{"formula": "InBeN", "sg": "P2_1/c", "xc": "HSEsol", "theoretical band gap [eV]": 0.00}
{"formula": "Mn2PAs", "sg": "Pmn2_1", "xc": "PBEsol", "spin polarisation near the Fermi level [%]": -49.21, "largest spin moment on one atom [μB]": 1.526}
{"formula": "MgSn3O4", "sg": "P4mm", "case": "P = 1.5 GPa", "xc": "SCAN", "mean electron mass [m_e]": 0.41}
{"formula": "WVO4", "sg": "Cmmm", "case": "+1% uniaxial strain along [010]", "xc": "PBE", "density of states within about 0.2 eV of the Fermi level [states/eV per atom]": 0.434, "spin polarisation near the Fermi level [%]": 59.38, "largest spin moment on one atom [μB]": 1.684, "energy relative to the unstrained cell [meV/atom]": 1.138, "uniaxial stress, positive in tension [GPa]": 3.744}
{"formula": "TiSiC2", "sg": "P3m1", "xc": "PBE+D2", "lowest optical phonon at the zone centre (negative if imaginary) [cm⁻¹]": 194.4}
{"formula": "delafossite AgTaN2", "sg": "R-3m", "xc": "MACE-MPA-0 (machine-learned potential)", "volume [Å³/atom]": 13.8}
{"formula": "MgZn3O4", "sg": "P3m1", "xc": "PBEsol", "remark": "doubtful", "static permittivity": 8.8}
{"formula": "Pb2WMoO8", "sg": "I-4", "xc": "PBE", "volume [Å³/atom]": 15.6}
{"formula": "WMoS2Se2", "sg": "P-6m2", "xc": "GFN1-xTB (tight binding)", "mean electron mass [m_e]": 0.59}
{"formula": "Ti3Co3GeSi2", "sg": "P-62m", "case": "under biaxial strain of +0.8% in the (0001) plane", "xc": "PW91", "density of states within about 0.2 eV of the Fermi level [states/eV per atom]": 0.819}
{"formula": "Ba2BiTaO6", "sg": "I4/m", "xc": "PBE", "density [g/cm³]": 7.778, "mean distance to the nearest neighbour [Å]": 2.208, "lattice constant a [Å]": 6.092, "lattice constant c [Å]": 8.749, "mean distance from the Ba site to its 8 nearest neighbours [Å]": 2.932}
{"formula": "rock-salt lithium chloride", "sg": "Fm-3m", "experiment": "bulk modulus 29.65 GPa (rock salt, 295 K, isothermal, ultrasonic pulse)", "xc": "PBEsol", "bulk modulus [GPa]": 35}
{"formula": "GaSc4N5", "sg": "R-3m", "xc": "PBEsol", "remark": "doubtful: the gap is so narrow that the bands may be inverted", "mean electron mass [m_e]": 0.29}
{"formula": "cobalt", "sg": "Fm-3m", "experiment": "volume 11.17 Å³/atom (diffraction)", "xc": "r2SCAN", "volume [Å³/atom]": 10.8}
{"formula": "HfZr3S8", "sg": "C2/m", "xc": "PBEsol", "volume [Å³/atom]": 18.4}
{"formula": "BaSrTi2O6", "sg": "Fm-3m", "case": "-4.5% uniaxial strain along [111], other dimensions held", "xc": "BLYP", "mean electron mass [m_e]": 0.54}
{"formula": "Fe5Co3", "sg": "Cmmm", "case": "+1.5% biaxial strain parallel to (001), zero out-of-plane strain", "xc": "PBE", "mean distance to the nearest neighbour [Å]": 2.461, "shortest distance from Fe to its first shell of neighbours [Å]": 2.460, "longest distance from Fe to its first shell of neighbours [Å]": 2.502}
{"formula": "LiScZn4Ge4", "sg": "P4mm", "case": "constrained to the LiLaZn4Ge4 lattice", "xc": "optB88-vdW", "density of states within about 0.2 eV of the Fermi level [states/eV per atom]": 0.299}
{"formula": "MgZnO2", "sg": "R3m", "case": "at 0.5 GPa", "experiment": "MgZnO2 (alloy, P63mc): band gap 4.5 eV (film)", "xc": "WC", "theoretical smallest direct gap [eV]": 1.621}
{"formula": "silica", "sg": "P6_222", "case": "+2% uniaxial deformation along [11-20], cell otherwise fixed", "experiment": "unstrained SiO2 (phase not stated): band gap 9.0 eV (indirect)", "xc": "optB88-vdW", "theoretical band gap [eV]": 5.97}
{"formula": "InN", "sg": "F-43m", "experiment": "InN (P63mc): volume 15.39 Å³/atom (diffraction)", "xc": "SCAN", "volume [Å³/atom]": 15.5}
{"formula": "Li7Ag2N3", "sg": "R-3m", "xc": "PBE0@PBE", "theoretical smallest direct gap [eV]": 2.894}
{"formula": "MgHgSe10", "sg": "C2/m", "xc": "PBE+D3(BJ)", "density [g/cm³]": 5.665, "mean distance to the nearest neighbour [Å]": 2.462, "lattice constant a [Å]": 10.00, "lattice constant b [Å]": 7.995, "lattice constant c [Å]": 7.871, "β of the conventional cell [°]": 109.1}
{"formula": "potassium tetrafluoroaluminate", "sg": "I-4m2", "case": "applied [100]–[001] shear of +1.5%", "xc": "PBE", "mean distance to the nearest neighbour [Å]": 1.889, "shortest distance from F to its first shell of neighbours [Å]": 1.704, "longest distance from F to its first shell of neighbours [Å]": 1.705}